{"formula": "AgI", "sg": "F-43m", "xc": "HSE06", "formation energy per atom [eV/atom]": -0.42, "experiment": "formation enthalpy = -14.91 kcal/mol (zinc blende (γ))"}
{"formula": "F5Mo", "sg": "No. 12", "xc": "r²SCAN", "lattice parameter along the a axis [angstrom]": 9.584, "unit-cell parameter b [angstrom]": 14.262, "cell parameter along the c axis [angstrom]": 5.150, "β [°]": 96.48, "experiment": "a = 9.65, b = 14.245, c = 5.31 Å (293 K, powder XRD, on the paper's own axes)"}
{"formula": "defect chalcopyrite Ga2S4Zn", "sg": "No. 82", "xc": "B3LYP", "lattice parameter along the a axis [angstrom]": 5.431, "cell parameter along the c axis [angstrom]": 10.593, "experiment": "a = 5.274, c = 10.44 Å (thiogallate)"}
{"formula": "Co2Si", "sg": "Pnma", "xc": "revTPSS", "m_spin(Co) [μB]": 0.54}
{"formula": "CaTa2O6", "sg": "Pnma", "xc": "PBE0", "computed minimum vertical gap between the valence and conduction bands [eV]": 5.88}
{"formula": "rock-salt AsPr", "xc": "LAK", "formation energy per atom [eV/atom]": -1.64, "experiment": "formation enthalpy = -73.4 kcal/mol, or -1.59 eV/atom (NaCl structure)"}
{"formula": "wolframite-type MnMoO4", "xc": "HSE06", "remark": "in its own antiferromagnetic order", "magnetization M [Bohr magnetons per atom]": 0.00}
{"formula": "CdI2-type Se2Sn", "xc": "PBE+D3", "lattice parameter along the a axis [angstrom]": 3.840, "cell parameter along the c axis [angstrom]": 6.010, "experiment": "a = 3.81, c = 6.133 Å (hexagonal layered, powder X-ray diffraction)"}
{"formula": "YAP (AlO3Y)", "xc": "PBE+D3", "cell volume per atom [Å³ per atom]": 10.2, "experiment": "AlO3Y (P63/mmc): volume = 12.34 Å³/atom (diffraction)"}
{"formula": "C15 LaRu2", "sg": "No. 227", "xc": "revTPSS", "magnetization M [Bohr magnetons per atom]": 0.00}
{"formula": "monoclinic WO3", "sg": "P21/c", "xc": "B3LYP", "computed minimum vertical gap between the valence and conduction bands [eV]": 3.03, "experiment": "smallest direct gap = 3.5 eV (direct optical gap, photoelectrochemical)"}
{"formula": "CdCl2-type Cl2Co", "xc": "vdW-DF2", "m_spin(Co) [μB]": 2.53, "experiment": "ordered moment = 3.1 μB (rhombohedral, for Co, neutron diffraction)"}
{"formula": "AlB2-type ScB2", "sg": "P6/mmm", "xc": "r²SCAN0", "cell volume per atom [Å³ per atom]": 10.0, "experiment": "volume = 10.08 Å³/atom (diffraction)"}
{"formula": "half-Heusler CoHfSb", "xc": "HSE06", "B0 [GPa]": 158}
{"formula": "Cr2O8Sr3", "sg": "No. 166", "xc": "r²SCAN", "cohesive energy [eV/atom]": 5.41}
{"formula": "B3 MgS", "xc": "HSE06+D3", "computed minimum vertical gap between the valence and conduction bands [eV]": 4.73}
{"formula": "β-CdO3Te", "xc": "r²SCAN", "computed minimum vertical gap between the valence and conduction bands [eV]": 3.14}
{"formula": "FO5PbSeV", "sg": "No. 61", "xc": "GGA-PBE", "cell volume per atom [Å³ per atom]": 15.3, "experiment": "volume = 14.46 Å³/atom (293 K, diffraction)"}
{"formula": "rock-salt EuTe", "xc": "revPBE+D3", "remark": "the same as without the splitting, since it is a metal in revPBE+D3", "highest Γ-point phonon frequency including LO-TO splitting [1/cm]": 125, "experiment": "EuTe (phase not stated): zone-centre LO phonon = 145 cm⁻¹ (1.8 K, resonant Raman scattering)"}
{"formula": "ferberite (FeO4W)", "sg": "No. 13", "case": "geometry: r2SCAN+U", "xc": "G₀W₀@r²SCAN+U", "computed band gap [eV]": 1.66}
{"formula": "URu2Si2", "sg": "I4/mmm", "xc": "PBE0", "remark": "without LO-TO splitting", "ω_max(Γ) [1/cm]": 422, "experiment": "highest zone-centre phonon = 429.1 cm⁻¹ (body-centred tetragonal, single crystal, inelastic neutron scattering)"}
{"formula": "Cs2HgSe8Sn3", "sg": "No. 19", "xc": "r²SCAN", "formation energy per atom [eV/atom]": -0.73}
{"formula": "B11Li6O22Rb5", "sg": "No. 5", "xc": "RPBE", "cell volume per atom [Å³ per atom]": 13.6, "experiment": "volume = 12.34 Å³/atom (153 K, diffraction)"}
{"formula": "chalcopyrite CuInTe2", "case": "after r2SCAN+rVV10 structural relaxation", "xc": "PBE0", "computed minimum vertical gap between the valence and conduction bands [eV]": 1.60, "experiment": "band gap = 0.95 eV (chalcopyrite, 298 K)"}
{"formula": "Eu3In2P4", "sg": "Pnnm", "xc": "HSE06", "magnetization M [Bohr magnetons per atom]": 2.33}
{"formula": "ilmenite-type CoO3Ti", "xc": "revPBE", "static k value": 31.7, "experiment": "static permittivity = 19.5 (ceramic, at microwave frequency)"}
{"formula": "C15 Fe2Zr", "sg": "No. 227", "xc": "vdW-DF-cx", "lattice parameter along the a axis [angstrom]": 6.940, "experiment": "a = 7.074 Å"}
{"formula": "Dy3Ga5O12", "sg": "No. 230", "xc": "B3LYP", "static k value": 13.4, "experiment": "static permittivity = 12.15 (ceramic, at 14.6 GHz)"}
{"formula": "GeIn2Na2Se6", "sg": "No. 9", "xc": "rev-vdW-DF2", "cell volume per atom [Å³ per atom]": 28.9, "experiment": "volume = 28.33 Å³/atom (293 K, diffraction)"}
{"formula": "monoclinic Ni3Ta", "xc": "HSE06+D3", "formation energy per atom [eV/atom]": -0.35}
{"formula": "zinc-blende AsIn", "xc": "r²SCAN", "shear wave velocity [km s⁻¹]": 2.27, "Debye temp. [K]": 245, "experiment": "transverse speed of sound = 2.35 km/s, Debye temperature = 248 K (cubic, 300 K)"}
{"formula": "LiMgPO4", "sg": "Pnma", "xc": "revPBE", "computed minimum vertical gap between the valence and conduction bands [eV]": 5.42}